compound, symmetry, case, functional, remark, result
CaZn(CO3)2, P-4n2, -, an estimate of Ce³⁺'s light (PBEsol ΔSCF and a learned potential's force constants), -, estimated Stokes shift of Ce³⁺ 0.17 eV; estimated width of each of Ce³⁺'s two emission bands at 300 K 185 meV
K2AuBi, Cmcm, (100)-oriented surface, r2SCAN, -, surface energy 0.21 J/m²
BaRu10O24, P2/m, -, "a learned potential, on a structure that the potential relaxed and DFT didn't", -, "volume by a learned potential, on a structure that it relaxed and DFT didn't 12.60 Å³ per atom; formation energy by a learned potential, on a structure that it relaxed and DFT didn't -1.001 eV per atom; energy above rivals by a learned potential, on a structure that it relaxed and DFT didn't 137 meV per atom"
Hf2ZrGeO8, I-42m, -, HSE06, -, calculated least direct gap 6.08 eV; calculated band gap with spin-orbit coupling 5.99 eV
SrRhSn4, Cmcm, (112)-oriented surface, r2SCAN, -, work function 3.86 eV
NbCoAl, Cmcm, (001)-oriented surface, RPBE, "on the Nb side of (001), next to Al and Nb", barrier to splitting adsorbed N2 in RPBE 0.66 eV
ZnH(OH), Pnma, (100)-oriented surface, r2SCAN, -, surface energy 0.11 J/m²
NaBaAl3N4, P-1, -, HSE06, -, calculated band gap 3.87 eV